Calculated properties

SOGGA predicts that cubic copper(I) oxide (space group Pn-3m) (+3% shear strain between [110] and [001]) (remark: without LO-TO splitting) has a highest phonon wavenumber at q = 0 (without LO–TO splitting) of 665 1/cm. In the lab, unstrained Cu2O (cuprite, Pn-3m) shows a highest zone-centre phonon of 605 cm⁻¹ (single crystal, infrared reflectance with Kramers-Kronig transformation).

r²SCAN+rVV10 gives tetragonal Sr3Sc2O6 (space group I4/mmm) a formation enthalpy of -3.44 eV per atom.

GGA-PBEsol predicts that monoclinic PbSn4O9 (space group C2) has a lowest optical phonon frequency at Γ (imaginary shown as negative) of 25.04 1/cm, a mean clamped-ion dielectric constant of 4.466 and a n∞ (orientational average) of 2.113.

OFR2 gives tetragonal Mg2Sc2Cu (space group I4/mmm) (-1.5% uniaxial strain along [100]) a density of states within about 0.2 eV of the Fermi energy of 0.737 states/eV per atom.

PBEsol+D3(BJ) predicts that tetragonal CdHg2ZnTe4 (space group P-4m2) has a formation enthalpy of -0.11 eV per atom.

r²SCAN gives MgAgAl4 (space group C2/m) a lowest optical phonon frequency at Γ (imaginary shown as negative) of 84.34 1/cm.

LDA predicts that ZrRhAs (space group F-43m) has a B0 of 172 GPa.

SevenNet-0 (machine-learned potential) predicts that TiTaNb6 (space group Amm2) has a Hill shear modulus of 8.68 GPa, a Young's modulus E in the Hill approximation of 25.60 GPa, a ν_VRH of 0.474, a polycrystalline P-wave velocity of 4.461 km s⁻¹, a transverse wave speed cT in a polycrystalline solid of 0.982 km s⁻¹ and a Debye temperature derived from elastic moduli of 127.2 K.